DFT results

LuRu2C2 in R-3m, no spin | DFT (r2SCAN) | E_f -0.1 eV per atom
Li2S in No. 129 | hybrid DFT (HSE06) | calculated band gap 4.5 eV
Cu2Al3 in P-3m1, (11-20) surface | DFT (r2SCAN) | work function φ 4.6 eV
Mg2FeWO6 in No. 1 | r²SCAN+U | E_f -2.4 eV per atom
BaCaBi in P63/mmc | DFT (r2SCAN) | magnetic moment 0.1 μB/atom
ZrTiCl6 in No. 5 | r²SCAN+rVV10 | maximum on-site magnetic moment 1.22 μ_B | μ0M 0.00 T | energy of the lowest non-ferromagnetic order relative to the ferromagnetic state -7 meV per magnetic atom
Li2BaCdAs2 in No. 10 | DFT (r2SCAN) | magnetic moment 0.0 μB/atom
La2MnH7 in No. 166 | hybrid DFT (HSE06) | calculated band gap 2.3 eV
LuPtAs in No. 194 | DFT (r2SCAN) | E_f -1.3 eV per atom
B2 CsH | DD-RSH-CAM with spin-orbit coupling | calculated band gap 4.9 eV [experiment: CsH (Fm-3m): band gap 4.4 eV (at zero pressure)]
Ca2ThI6 in C2/m | r²SCAN+rVV10 | atomic volume 39 A^3/atom
Ca2Pd4GaGe in Pmn21 | DFT (PBEsol) | E_f -0.8 eV per atom
Mn3Pd7O20 in P2/m | r²SCAN+U | crystal density 6.02 g/cm^3 | energy above the convex hull of competing phases 44 meV/atom
Aurivillius oxyfluoride Bi2NiO2F4 in No. 139 | DFT (r2SCAN) | atomic volume 13 A^3/atom
SrPbLuSbO6 in No. 146 | DFT (r2SCAN) | crystal density 8.21 g/cm^3 | cohesive energy 5.36 eV per atom
Tl2Ca8O9 in No. 166 | DFT (r2SCAN) | crystal density 4.99 g/cm^3 | energy above the convex hull of competing phases 28 meV/atom | cohesive energy 5.24 eV per atom
CuVBr4 in Cmcm | r²SCAN+rVV10 | crystal density 4.93 g/cm^3 | energy above the convex hull of competing phases 36 meV/atom | cohesive energy 3.36 eV per atom | density of states at the Fermi level 0.21 per eV per atom
Tl2S in No. 157 | hybrid DFT (HSE06) | calculated band gap 1.4 eV [experiment: Tl2S (R-3): band gap 1.2 eV]
KLiAl2S4 in No. 4 | r²SCAN+rVV10 | magnetic moment 0.0 μB/atom
Li2MnF5 in P-1 | r²SCAN+rVV10 | maximum on-site magnetic moment 3.21 μ_B | μ0M 0.56 T | energy of the lowest non-ferromagnetic order relative to the ferromagnetic state 0.0 meV per magnetic atom
Cs2AgCl4 in Cmce | HSEsol | atomic volume 32 A^3/atom
LuVB4 in No. 65 | DFT (r2SCAN) | crystal density 7.78 g/cm^3 | energy above the convex hull of competing phases -25 meV/atom | cohesive energy 6.42 eV per atom | density of states at the Fermi level 0.15 per eV per atom
CsMg4Sb3 in No. 123 | DFT (PBE) | E_f -0.5 eV per atom
KFeO2 in No. 33 | DFT (r2SCAN) | E_f -1.8 eV per atom [experiment: KFeO2 (Pbca): formation enthalpy -691 kJ/mol (298 K, thermochemical tables)]
CuSiB6S2 in No. 2 | r²SCAN+rVV10 | E_f -0.2 eV per atom
Na5Sm2NbO8 in P2/m | hybrid DFT (HSE06) (remark: 4f moments left out) | magnetic moment 0.0 μB/atom
Tl2CoI4 in No. 4 | DFT (r2SCAN) | calculated band gap 1.7 eV
Cs5GdS4 in No. 114 | DFT (PBE) | crystal density 3.11 g/cm^3 | energy above the convex hull of competing phases 82 meV/atom | cohesive energy 3.22 eV per atom
CeNb3O9 in No. 12 | DFT (r2SCAN) | E_f -3.1 eV per atom
BaMg2P2 in No. 164 | LAK | magnetic moment 0.0 μB/atom
FeMoN2 in No. 8 | DFT (r2SCAN) | magnetic moment 0.0 μB/atom
Rb2TiVCl6 in No. 164 | r²SCAN+U+rVV10 | crystal density 3.08 g/cm^3 | energy above the convex hull of competing phases 13 meV/atom